DFT results

With r2SCAN, of the electrons alone, at long wavelengths, we obtain for BiScTe3 (R3m) a birefringence δ of 0.541 and a n of 3.843.

Calculations on Ti7Ge3O20 (Cmmm) with r2SCAN, of the electrons alone, at long wavelengths yield a birefringence δ of 0.207 and a n of 2.464.

With r2SCANh, of the electrons alone, at long wavelengths, we obtain for Ruddlesden–Popper Sr3Sn2O7 (Cmc2_1) a birefringence δ of 0.011 and a n of 1.897.

Calculations on Ba3Hf2O7 (I4/mmm) with B3LYP, of the electrons alone, at long wavelengths yield a birefringence δ of 0.010 and a n of 1.974.

Calculations on sillenite Bi12ZrO20 with r2SCANh, of the electrons alone, at long wavelengths yield a birefringence δ of 0.000 and a n of 2.324.

Calculations on MgInGaO4 (P4_122) with r2SCANh, of the electrons alone, at long wavelengths yield a birefringence δ of 0.001 and a n of 1.891.

Calculations on monoclinic aluminum niobate with r2SCANh, of the electrons alone, at long wavelengths yield a birefringence δ of 0.104 and a n of 1.936.

With r2SCAN, of the electrons alone, at long wavelengths, we obtain for magnesium zirconate (R-3) a birefringence δ of 0.157 and a n of 1.965.

With r2SCANh, of the electrons alone, at long wavelengths, we obtain for SmSbO4 (P-1) a birefringence δ of 0.054 and a n of 1.974.

With r2SCANh, of the electrons alone, at long wavelengths, we obtain for Sc2Ti2O7 (P-1) a birefringence δ of 0.102 and a n of 2.225.

Calculations on MgHfN2 (I41/amd) with r2SCAN, of the electrons alone, at long wavelengths yield a birefringence δ of 0.100 and a n of 2.728.

With r2SCANh, of the electrons alone, at long wavelengths, we obtain for ordered InAs0.25P0.75 (Amm2) a birefringence δ of 0.006 and a n of 3.102.

Calculations on Ni2Co(PO4)2 (P2_1) with HSE06, on the structure from r2SCAN+U, of the electrons alone, at long wavelengths yield a birefringence δ of 0.087 and a n of 1.770.

With HSE06, of the electrons alone, at long wavelengths, we obtain for Sr3La4O9 (Cc) a birefringence δ of 0.010 and a n of 1.988.

With HSE06, on the structure from r2SCAN, of the electrons alone, at long wavelengths, we obtain for CdNpO4 (C2/m) a birefringence δ of 0.440 and a n of 2.363.

Calculations on ScInS3 (Cmc2_1) with r2SCAN, of the electrons alone, at long wavelengths yield a birefringence δ of 0.392 and a n of 2.487.

Calculations on barium yttrium oxide (Pnma) with r2SCAN, of the electrons alone, at long wavelengths yield a birefringence δ of 0.029 and a n of 2.001.

Calculations on TiSn2O6 (P42/mnm) with HSE06, of the electrons alone, at long wavelengths yield a birefringence δ of 0.129 and a n of 2.118.

With r2SCANh, of the electrons alone, at long wavelengths, we obtain for chalcopyrite MgSiP2 (I-42d) a birefringence δ of 0.046 and a n of 2.704.

As measured, Ga2Se3 (F-43m) has a refractive index of 2.7 (Wemple-DiDomenico fit to the index from reflectance below the gap). Calculations on Ga2Se3 (I41md) with r2SCANh, of the electrons alone, at long wavelengths yield a birefringence δ of 0.060 and a n of 2.290.

With HSE06, of the electrons alone, at long wavelengths, we obtain for Ba4Ta2O9 (C2/c) a birefringence δ of 0.103 and a n of 1.935.

With r2SCANh, of the electrons alone, at long wavelengths, we obtain for NdGaO3 (Pnma) a birefringence δ of 0.035 and a n of 2.065.

As measured, Zn2SiO4 (willemite, R-3) has a size of the birefringence of 0.03 (at 589 nm) and a refractive index of 1.69 (at 589 nm). With r2SCANh, of the electrons alone, at long wavelengths, we obtain for Zn2SiO4 (Pbca) a birefringence δ of 0.025 and a n of 1.752.

With PBE0, of the electrons alone, at long wavelengths, we obtain for BaZnO2 (P3121) a birefringence δ of 0.006 and a n of 1.893.

With r2SCAN, of the electrons alone, at long wavelengths, we obtain for barium cadmium tantalate (P-3m1) a birefringence δ of 0.022 and a n of 2.092.

Calculations on hexagonal delafossite copper scandium oxide with r2SCANh, of the electrons alone, at long wavelengths yield a birefringence δ of 0.194 and a n of 2.235.

Calculations on Na2CuP (Cmcm) with r2SCAN, of the electrons alone, at long wavelengths yield a birefringence δ of 1.147 and a n of 2.982.

Calculations on Y2MnFeO6 (P2_1/c) with HSE06, on the structure from r2SCAN+U, of the electrons alone, at long wavelengths yield a birefringence δ of 0.069 and a n of 2.237.

With r2SCAN, of the electrons alone, at long wavelengths, we obtain for Ti2SnO6 (P4_2/mnm) a birefringence δ of 0.149 and a n of 2.416.

Calculations on K2TlGdI6 (C2) with HSE06, on the structure from r2SCAN+rVV10, of the electrons alone, at long wavelengths yield a birefringence δ of 0.065 and a n of 1.854.

Calculations on Ho3O4I (Cmcm) with r2SCAN, of the electrons alone, at long wavelengths yield a birefringence δ of 0.027 and a n of 2.049.

With r2SCAN, of the electrons alone, at long wavelengths, we obtain for InAlTe3 (Cc) a birefringence δ of 0.139 and a n of 2.825.